Simulation summary

CoI3 (R-3), at 4.5 GPa by hybrid DFT (HSE06) -> calculated smallest direct gap 1.583 eV
KLaTi2O6 (Imm2), on the lattice of KLaSn2O6 by LC-ωPBE -> calculated smallest direct gap 9.484 eV
Mg2Zn2S3Te (R3m) by M05 -> calculated smallest direct gap 2.198 eV
AgAsCO (P21/m) by HSEsol -> calculated smallest direct gap 2.333 eV
SrClBr (P4/nmm) by BLYP -> calculated smallest direct gap 4.477 eV
polar orthorhombic HfO2 (Pca21) by DD-RSH-CAM -> calculated smallest direct gap 7.387 eV [measured: HfO2 (monoclinic, P21/c): smallest direct gap = 5.61 eV (powder, 300 K, diffuse reflectance)]
Sc2ZnSnO6 (R3), -1% uniaxial strain along [0001] by evGW0@r2SCAN -> calculated smallest direct gap 5.382 eV
Ga2Al3Sb5 (C2) by rSCAN -> calculated smallest direct gap 1.288 eV